| formula | space group | theory | result | expt. |
|---|---|---|---|---|
| Mn3O2(BO3) | P2/m | r2SCAN+U | magnetic moment 0.00 μB/atom | - |
| MgInGa | P-62m | r²SCAN | reflectance (450 nm) 82 %; reflectance (550 nm) 83 %; reflectance (633 nm) 82 %; reflectance (650 nm) 82 % | - |
| MoCoGe | Pnma | r²SCAN | quadrupole coupling size (Co) 15.3 MHz; highest NQR line (Co) 3.24 MHz; field gradient Vzz (Ge) -1.91 ×10²¹ V/m²; field gradient's asymmetry (Ge) 0.83; quadrupole coupling size (Ge) 9.03 MHz; highest NQR line (Ge) 1.42 MHz | - |
| Cu5Ge2 | R-3m | r²SCAN | formation energy 0.08 eV/atom | - |
| CuCd2(PO4)2 | P-1 | r2SCAN+U | Neel temperature 2.8 K; mean field temperature 5.8 K; Curie Weiss temperature 2.9 K; magnon bandwidth 5.3 meV; fastest magnon speed 0.98 km/s; slowest magnon speed 0.15 km/s | - |
| NaMoF6 | C2/m | r2SCAN+U shifted to the HSE06 gap | refractive index at long wavelengths 1.51; electronic permittivity 2.28; refractive index at 589 nm 1.54; birefringence at long wavelengths 0.016; birefringence at 589 nm 0.011; onset of direct absorption at 1 per μm 2.30 eV | - |
| CaPdPt2 | R-3m | r²SCAN | states at the Fermi level per eV per atom of its element (Ca 3d) 0.095; states at the Fermi level per eV per atom of its element (Pd 4d) 0.61; states at the Fermi level per eV per atom of its element (Pt 5d) 0.67 | - |
| TcP3 | Pnma | r²SCAN | distance to the next valence band 0.00 eV | - |
| NaYTe4O10 | P42/nbc | r²SCAN | volume 16.9 Å³/atom | volume 16.82 Å³/atom (298 K, diffraction) |
| SrMnN2 | Cmce | r²SCAN | mean Bader charge (Sr) 1.51 e; mean Bader charge (Mn) 1.39 e; mean Bader charge (N) -1.45 e | - |
| NaBi | P4/mmm | r2SCAN+rVV10 | mean Bader charge (Na) 0.81 e; mean Bader charge (Bi) -0.81 e | - |
| CaTa4Se8 | R-3m | r²SCAN | elastic constant (C11) 117 GPa; elastic constant (C12) 23.0 GPa; elastic constant (C13) 26.4 GPa; elastic constant (C33) 45.1 GPa; elastic constant (C44) 20.9 GPa; elastic constant (C14) -11.6 GPa | - |
| Fr2Tl3Br5 | C2/m | r2SCAN+rVV10 | volume 41.4 Å³/atom | - |
| Ti3PS3 | I4132 | r²SCAN | permittivity at 633 nm (ε1) 2.7; permittivity at 633 nm (ε2) 10 | - |
| TaNb3Mo4 | Pmmm | r²SCAN | field gradient Vzz (Ta) -1.74 ×10²¹ V/m²; field gradient's asymmetry (Ta) 0.23; quadrupole coupling size (Ta) 133 MHz; highest NQR line (Ta) 28.4 MHz | - |
| Zr3PS3 | I4132 | HSE | computed least direct gap 0.54 eV; computed band gap with spin-orbit coupling 0.22 eV; computed least direct gap with spin-orbit coupling 0.54 eV | - |
| AgAuSe | Cmcm | r²SCAN | elastic constant (C44) 8.5 GPa; elastic constant (C55) 13.1 GPa; elastic constant (C66) 7.2 GPa | - |
| Mo2Zn9Ga3 | P-3m1 | r²SCAN | mean Bader basin volume (Mo) 16.5 Å³; mean Bader basin volume (Zn) 15.3 Å³; mean Bader basin volume (Ga) 16.8 Å³ | - |
| Sr2PuBr6 | C2/m | r2SCAN+rVV10 | volume 35.9 Å³/atom | - |
| Sr5Pa5O18 | P-1 | r²SCAN | states at the Fermi level 0.30 per eV per atom | - |
| MoPd6Sn | P4/mmm | r²SCAN | plasma frequency 3.52 eV; rms Fermi velocity 3.71 ×10⁵ m/s; resistivity times mean free path 16.2 ×10⁻¹⁶ Ω m²; lowest plasma frequency 3.38 eV; highest plasma frequency 3.60 eV; resistivity times mean free path along best axis 15.3 ×10⁻¹⁶ Ω m² | - |
| 2-MnP4 | P-1 | r²SCAN | elastic constant (C45) 8.6 GPa; elastic constant (C46) -14.9 GPa; elastic constant (C56) -27.9 GPa | - |
| VW3Mo2 | Cmmm | r²SCAN | permittivity at 633 nm (ε1) -1.1; permittivity at 633 nm (ε2) 27 | - |
| SrSbS3 | C2/m | r2SCAN+SOC | valence spin splitting 0.00 meV; valence spin splitting coefficient α 0.00 eV Å; conduction spin splitting 0.00 meV; conduction spin splitting coefficient α 0.00 eV Å | - |